* Mn₃Rh₃Pt₂ in Cmmm, orthorhombic: r2SCAN meta-GGA computed E_gap 0.0 eV
* BaCaCdSb₂ in Cmc2₁, orthorhombic: HSE06 hybrid DFT computed E_gap 0.8 eV
* C₄H₃NO₄S₄ in P2₁/c, monoclinic: r2SCAN+rVV10 computed E_gap 1.4 eV
* CsCuCl₆ in P1̄, triclinic: r2SCAN+rVV10 computed E_gap 0.8 eV
* monoclinic cerium disulfide: HSE06 hybrid DFT computed E_gap 1.1 eV
* TaMnRuGa in F-43m: r2SCAN meta-GGA computed E_gap 0.0 eV
* ZnSb₂O₃Br₂ in P1̄, triclinic: r2SCAN+rVV10 computed E_gap 3.1 eV
* TlSnVCl6 in P312: HSE06 hybrid DFT computed E_gap 1.7 eV
* PaGeO4Cl in C2/m: HSE06 hybrid DFT computed E_gap 4.2 eV
* LaPd₃Se₄ in Pm3̄n, cubic: HSE06 hybrid DFT computed E_gap 0.0 eV
* SrZnPdF₆ in P312, trigonal: HSE06 hybrid DFT computed E_gap 4.2 eV
* Sc₃Co₂Pt in P4/mmm, tetragonal: r2SCAN meta-GGA computed E_gap 0.0 eV
* Cs2Rb3TlF6 in C2/m: HSE06 hybrid DFT computed E_gap 5.6 eV
* MnTiN₂ in I4₁/amd, tetragonal: r2SCAN meta-GGA computed E_gap 0.0 eV
* Cr(O₂)F₄ in P1̄, triclinic: r2SCAN+rVV10 computed E_gap 0.2 eV
* low-temperature clinopyroxene LiVSi₂O₆: HSE06 hybrid DFT computed E_gap 3.4 eV
* Pt₄GeSi₃ in Pm, monoclinic: HSE06 hybrid DFT computed E_gap 0.0 eV
* TlPa(BO₃)₂ in C2/c, monoclinic: HSE06 hybrid DFT computed E_gap 4.7 eV
* Ba3PuTe4 in Cmmm: HSE06 hybrid DFT computed E_gap 0.0 eV
* ZnScCrO4 in Imma: HSE06 hybrid DFT computed E_gap 4.6 eV
* CaLaPd₂ in Amm2, orthorhombic: r2SCAN meta-GGA computed E_gap 0.0 eV
* CaAuScTe₃ in Cmcm, orthorhombic: r2SCAN+rVV10 computed E_gap 0.5 eV
* silver dimolybdate in C2/m, monoclinic: r2SCAN meta-GGA computed E_gap 2.2 eV; vs observed: Ag2Mo2O7 (P-1): band gap = 2.63 eV (diffuse reflectance)
* SrMnSn in P4/nmm, tetragonal: r2SCAN meta-GGA computed E_gap 0.1 eV